{"formula": "orthorhombic ordered In0.2Ga0.8Sb", "sg": "#44", "xc": "SevenNet-l3i5 (machine-learned potential)", "minimum optical phonon frequency ω_min at the Γ point (imaginary modes negative) [cm^-1]": 36.43}
{"formula": "In8Te2Se3S3", "sg": "Pm", "case": "neutral In-on-Te antisite (site 2 of 2), 32-atom cell", "xc": "rVV10", "remark": "doubtful", "total magnetic moment per cell [μ_B]": 0.334, "maximum site-projected spin moment [μ_B]": 0.028}
{"formula": "RuTlF6", "sg": "R-3m", "case": "(11-20) surface, 3.8 Å film", "xc": "DFT (LDA)", "ionization energy [eV]": 7.45}
{"formula": "Pd5In2Ge", "sg": "Pbam", "case": "(100) surface, 14.0 Å film", "xc": "rev-vdW-DF2", "remark": "doubtful: it includes the strain energy of another functional's geometry", "surface energy per unit area [J/m2]": 1.16}
{"formula": "Ba2HfNbO6", "sg": "I4/mmm", "xc": "DFT-PBEsol", "electronic density of states near the Fermi level (within about 0.4 eV) [states/eV per atom]": 0.228}
{"formula": "hexagonal SrCuGe", "sg": "#187", "case": "Fe_Cu center, site fraction 1/8", "xc": "DFT-r2SCAN", "a [Å]": 4.164, "lattice parameter c [Å]": 4.683, "⟨dNN⟩ (dopant site, 3-fold coordination) [Å]": 2.395, "relative change in volume per atom [%]": 0.581}
{"formula": "orthorhombic MoCoP", "sg": "#62", "xc": "DFT (LDA)", "electronic density of states near the Fermi level (within about 0.4 eV) [states/eV per atom]": 0.689}
{"formula": "MnAl", "sg": "Pm-3m", "case": "Ag substituting for Al, 1 in 16", "xc": "DFT-PBEsol", "electronic density of states near the Fermi level (within about 0.4 eV) [states/eV per atom]": 0.949, "DOS spin polarization near EF [%]": -67.94, "total magnetic moment per cell [μ_B]": 31.42, "maximum site-projected spin moment [μ_B]": 2.057}
{"formula": "hexagonal LaPdPb (10-10)", "sg": "#189", "case": "13.4 Å thick layer", "xc": "DFT-HSE06", "electron work function [eV]": 2.88}
{"formula": "cubic YAl", "sg": "#221", "case": "V_Al⁰ center, 32-atom cell, Al-rich growth conditions", "xc": "vdW-DF2", "energy of formation [eV]": 0.99}
{"formula": "Hf4CuZn", "sg": "P4/mcc", "case": "(101) surface, 7.9 Å film", "xc": "DFT-HSE06", "electron work function [eV]": 3.77}
{"formula": "orthorhombic RuWO5 (100)", "sg": "#51", "case": "3.8 Å thick layer", "xc": "HSE03", "remark": "doubtful: it includes the strain energy of another functional's geometry", "surface energy per unit area [J/m2]": 0.67}
{"formula": "orthorhombic Ir4CuAl2Ga", "sg": "#42", "xc": "DFT-HSE06", "atomic volume [Å³/atom]": 13.3}
{"formula": "trigonal Mg2HfPt3", "sg": "#164", "xc": "mBEEF", "remark": "doubtful: it includes the strain energy of another functional's geometry", "heat of formation [eV/atom]": -1.05}
{"formula": "scandium oxyiodide (ScOI)", "case": "F_O center (site 2 of 2) in a sheet, site fraction 1/8", "xc": "SCAN+rVV10", "remark": "doubtful: the moment doesn't fit the electron count, so bands are partly filled on this k-mesh", "theoretical widest band gap in the vicinity of the Fermi level [eV]": 2.300, "theoretical E_LUMO − E_HOMO [eV]": 0.000}
{"formula": "trigonal BaTiAs2O8", "sg": "#147", "xc": "DFT-HSE06", "optical absorption threshold at 10 per micron [eV]": 4.982, "optical reflectivity at a wavelength of 589 nm [%]": 9.479, "index of refraction n for 589 nm light": 1.890, "optical constant k at λ = 589 nm": 0.000, "index of refraction n for 193 nm light": 1.922, "optical constant k at λ = 193 nm": 0.442}
{"formula": "Ba2Al", "sg": "P-62m", "case": "Sn substituting for Al (3-fold site), 11.1% Sn", "xc": "DFT (LDA)", "electronic density of states near the Fermi level (within about 0.4 eV) [states/eV per atom]": 1.178}
{"formula": "tetragonal MnFeAl (110)", "sg": "#107", "case": "9.4 Å thick layer", "xc": "DFT-PBEsol", "remark": "doubtful", "electron work function [eV]": 4.81}
{"formula": "triclinic Ta3Mo", "sg": "#2", "case": "Ta_Mo⁰ center, 32-atom simulation cell", "xc": "DFT-HSE06", "electronic density of states near the Fermi level (within about 0.4 eV) [states/eV per atom]": 0.872}
{"formula": "rhombohedral CaIn2PbBr6", "sg": "#146", "xc": "DFT-r2SCAN", "effective mass of electrons [m₀]": 1.16}
{"formula": "NiAs-type niobium monosulfide", "observed": "volume = 15.42 Å³/atom (diffraction)", "xc": "DFT-PBEsol", "atomic volume [Å³/atom]": 15.1}
{"formula": "orthorhombic IrRh (110)", "sg": "#59", "case": "11.0 Å thick layer", "xc": "DFT (LDA)", "electronic density of states near the Fermi level (within about 0.2 eV) [states/eV per atom]": 1.217}
{"formula": "Ca6GaAl", "case": "(100) film, about 13 Å thick ({110} on the underlying tetragonal axes), with In for the outermost Al", "xc": "DFT-HSE06", "electron work function [eV]": 3.00}
{"formula": "Mg7Sb", "sg": "P-6m2", "case": "neutral Mg vacancy (site 3 of 3), 48-atom cell", "xc": "OFR2", "remark": "doubtful", "electronic density of states near the Fermi level (within about 0.4 eV) [states/eV per atom]": 0.423}
{"formula": "trigonal Au4In3Sb3", "sg": "#156", "case": "V_Au⁰ center (site 4 of 4), 30-atom supercell, referenced to the pure elements", "xc": "DFT (LDA)", "remark": "doubtful: it includes the strain energy of another functional's geometry", "energy of formation [eV]": 0.90}
{"formula": "KNaTl2O2", "sg": "Cm", "case": "(010) surface, 5.3 Å film", "xc": "WC", "ionization energy [eV]": 3.14}
{"formula": "monoclinic Bi3Te2Se2 (110)", "sg": "#12", "case": "8.3 Å thick layer", "xc": "DFT-PBEsol", "E_vac − E_CBM [eV]": 4.04}
{"formula": "tetragonal Ta4Rh5In", "sg": "#123", "xc": "r2SCAN+SOC", "remark": "doubtful: it includes the strain energy of another functional's geometry", "heat of formation [eV/atom]": -0.50}
{"formula": "rhombohedral Cr2TiZr2N5", "sg": "#160", "case": "V_Cr⁰ center (site 1 of 2), 40-atom supercell, referenced to the pure elements", "xc": "DFT-PBEsol", "remark": "not the ground state", "energy of formation [eV]": 1.14}
{"formula": "MnRh2TeO8", "sg": "P2/m", "case": "neutral He interstitial, 24-atom cell", "xc": "PBEsol+DMFT", "largest persistent d-electron local moment in the paramagnet [μ_B]": 2.976, "maximum short-time (τ = 0) d-shell moment [μ_B]": 3.149}
{"formula": "orthorhombic Co5NiGa6", "sg": "#65", "xc": "SOGGA", "remark": "doubtful: it includes the strain energy of another functional's geometry", "heat of formation [eV/atom]": -0.39}
{"formula": "hexagonal MgNi6Ge6 (10-11)", "sg": "#191", "case": "7.6 Å thick layer", "xc": "r2SCAN+rVV10", "electronic density of states near the Fermi level (within about 0.2 eV) [states/eV per atom]": 0.464}